First-principles data

PBEsol gives B1 sodium fluoride (P = 6 GPa) an incompressibility of 77 GPa. When NaF (Fm-3m) at ambient pressure is measured, the bulk modulus is 46.4 GPa (300 K, Birch equation fit, diamond anvil X-ray diffraction).
PET-OMAD-S (machine-learned potential) gives niobium monophosphide (NbP) (space group I41md, no. 109) an incompressibility of 177 GPa. Measurements on NbP (I41md) find a bulk modulus of 207 GPa (synchrotron XRD in a diamond anvil cell).